Computed values

Sb$_5$AlP$_6$ in Pm, No. 6; PET-OMat-S (machine-learned potential); volume per atom: 23.2 Å^3/atom
HfSnS2Se2, sheet, on the lattice of HfTiS2Se2; PBEsol (remark: doubtful); workfunction: 5.35 eV
Si$_5$CGe$_4$ in Imm2, No. 44; r²SCAN+rVV10; volume per atom: 18.5 Å^3/atom
ZrGa2-type TiAl$_2$, +2% axial strain along [010] at fixed cross-section; PBE; softest optical mode frequency at q = 0 (negative if unstable): 204.4 cm-1
TaNb$_3$Si$_3$Ge in Pm, No. 6, +2.4% uniaxial strain parallel to [001]; PET-MAD-S 1.6 (machine-learned potential) (remark: doubtful: it relaxed to a cell whose proportions differ from the given one's by over 8%); energy relative to the unstrained structure: 3.183 meV/atom; uniaxial normal stress (compression negative): 2.919 GPa
CoNiGeSi in P21, -1.5% biaxial strain in the (010) plane; PBE; D(E) averaged from about 0.2 eV below to about 0.2 eV above E$_F$: 0.475 states/eV per atom; energy relative to the unstrained structure: 4.280 meV/atom; average in-plane stress (tensile positive): -3.849 GPa
Pt$_3$Se$_4$Te$_2$, 2D form; PET-MAD-S 1.6 (machine-learned potential) (remark: doubtful: it includes the strain energy of another functional's geometry); formation enthalpy: -0.42 eV/atom
tantalum metal in Im-3m, No. 229; RPBE; density of states at the Fermi level: 1.326 states/eV per atom; mean Fermi speed: 5.934 10⁵ m/s
HfTiI$_8$ in P2, No. 3, +1% axial strain along [100] at fixed cross-section; PBE; calculated band gap: 1.03 eV
Cu3Au-type PaIr$_3$, (001)-plane biaxial strain: -2.4%; PBEsol; volume per atom: 16.0 Å^3/atom; vs measured: unstrained PaIr3 (Pm-3m): volume = 16.57 Å³/atom (diffraction)
wurtzite aluminium antimonide, -2.25% uniaxial strain parallel to [0001]; GW (G₀W₀@PBE); calculated band gap: 1.32 eV; vs measured: unstrained AlSb (zincblende, F-43m): band gap = 1.6 eV (0 K)
MnCoPtNi in Pmmm, No. 47, (001)-plane biaxial strain: +4.5%; LDA (remark: doubtful); energy relative to the unstrained structure: 46.72 meV/atom; average in-plane stress (tensile positive): 13.10 GPa
cubic perovskite barium ruthenium trioxide; PBEsol; single-crystal elastic constant C44: 93.27 GPa; largest local spin magnetic moment μ$_{spin}$: 1.083 μB; isotropic Poisson ratio (VRH): 0.274; longitudinal sound speed in the polycrystalline material: 6.260 km/s; polycrystalline transverse sound velocity: 3.491 km/s; θ$_D$ from elastic constants: 495.9 K
In$_2$PSb in R-3m, No. 166; PET-OMat-S (machine-learned potential); B$_0$: 50 GPa
silicon dioxide in C222$_1$, No. 20; BKS (force field); volume per atom: 14.8 Å^3/atom; vs measured: volume = 15.08 Å³/atom (diffraction)
trigonal As1 Br1 Zn2 in P3m1, #156; PET-OMat-S (machine-learned potential); softest optical mode frequency at q = 0 (negative if unstable): 41.17 cm-1
Ru3Co in Pmm2; PBEsol; magnetization M: 0.11 μ_B/atom
HfTi2VO8 in Cm; r²SCAN+rVV10 (remark: doubtful: it includes the strain energy of another functional's geometry); formation enthalpy: -3.31 eV/atom
LiH$_2$N in P-42$_1$m, No. 113; PBE+D3(BJ); static k value: 5.8
HfZrN2 in Pmmn; PBE; cell length a: 3.176 Å; unit-cell edge length b: 5.474 Å; c-axis lattice parameter: 5.503 Å; D$_{calc}$: 10.34 g/cm^3; nearest-neighbor distance averaged over all atoms: 2.276 Å
W2MoCrN4 in P3m1; SevenNet-0 (machine-learned potential); softest optical mode frequency at q = 0 (negative if unstable): 32.53 cm-1
Re2S3Se in P-3m1; PBE+D3(BJ); volume per atom: 17.3 Å^3/atom
LaAl4 in I4/mmm, on the lattice of SrAl4; RPBE; softest optical mode frequency at q = 0 (negative if unstable): 79.57 cm-1
BaSrMn2O6 in P-6m2; PBE (remark: not the ground state); cell length a: 5.629 Å; c-axis lattice parameter: 4.906 Å; D$_{calc}$: 5.315 g/cm^3; nearest-neighbor distance averaged over all atoms: 2.098 Å
Hf$_2$TiCN$_2$ in I4/mmm, No. 139; PBE; D(E) averaged from about 0.2 eV below to about 0.2 eV above E$_F$: 0.271 states/eV per atom
rutile zinc difluoride in P4$_2$/mnm, No. 136; PET-OMAD-S (machine-learned potential); softest optical mode frequency at q = 0 (negative if unstable): -42.41 cm-1
NaFeN in P6$_3$mc, No. 186, (10-10)-plane biaxial strain: -0.5%; PBEsol; energy relative to the unstrained structure: 0.379 meV/atom; average in-plane stress (tensile positive): -0.995 GPa
MgSnSTe in P4/mmm, No. 123; MACE-MPA-0 (machine-learned potential); B$_0$: 46 GPa
GeSSe in P-3m1, No. 164; LDA; single-crystal elastic constant C33: 33.53 GPa; single-crystal elastic constant C44: 10.53 GPa; isotropic Poisson ratio (VRH): 0.284
K$_2$TaNbO$_6$ in R3m, No. 160, P = 4 GPa; revPBE; conduction-band effective mass: 0.48 m_e
Ag$_5$NBr$_2$ in R-3m, No. 166; PET-OMat-S (machine-learned potential) (remark: without LO-TO splitting); highest optical phonon frequency at Γ: 356 cm-1
KScBr4 in Cmmm; LDA; volume per atom: 32.2 Å^3/atom